Computed values

r2SCAN+rVV10 predicts that Ac2PbSe (I41/amd) has a formation energy of -1.51 eV per atom.
Measurements on MnF2 (P42/mnm) find a volume of 13.11 Å³/atom (diffraction). r2SCAN+U gives orthorhombic MnF2 (Pnma, No. 62) a volume of 11.8 Å³ per atom.
the Bethe-Salpeter equation (on r2SCAN's bands) gives rhombohedral Na8N6O20 (R-3, No. 148) a binding energy of the lowest singlet exciton by the Bethe-Salpeter equation of 2.679 eV, a separation of the lowest singlet from the first that isn't dark of 637 meV and a height of the lowest singlet exciton above the lowest triplet of 431.2 meV.
DFT (r2SCAN) predicts that triclinic WSi12As6 (P-1, No. 2) has a largest atomic moment of 1.64 μB, a magnetisation of 0.00 T, a size of the spin polarisation at Fermi level of 0.00 % and a lead of parallel spins over the best other order of -5 meV per magnetic atom.
r2SCAN+rVV10 predicts that orthorhombic HfBeTe (Cmcm, No. 63) has a bulk modulus of 53 GPa.
Experimentally, ScNi2B2C (I4/mmm) has a superconducting temperature of 15 K (approximate; metastable phase quenched from high temperature). isotropic Eliashberg theory in r2SCAN gives ScNi2B2C (Cmcm) a superconducting temperature by isotropic Eliashberg theory of 0.0 K.
r2SCAN+rVV10 gives orthorhombic CdCs2GeS4 (Pca2_1, No. 29) a formation energy of -1.04 eV per atom.
Boltzmann equation in PET-MAD, on a structure that the potential relaxed and DFT didn't predicts that orthorhombic LaBO3 (Pnma, No. 62) (temperature: 300) has a share of the lattice thermal conductivity that is tunnelling between modes at 300 K by the Boltzmann equation in a learned potential of 9.73 %, a share of the heat-carrying phonons' scattering that is by four-phonon collisions at 300 K by the Boltzmann equation in a learned potential of 5.6 %, a free path beyond which half of the heat is carried at 300 K by the Boltzmann equation in a learned potential of 12.7 nm, a lattice thermal conductivity along a at 300 K by the Boltzmann equation in a learned potential of 3.06 W/(m K), a lattice thermal conductivity along b at 300 K by the Boltzmann equation in a learned potential of 3.32 W/(m K) and a lattice thermal conductivity along c at 300 K by the Boltzmann equation in a learned potential of 3.65 W/(m K).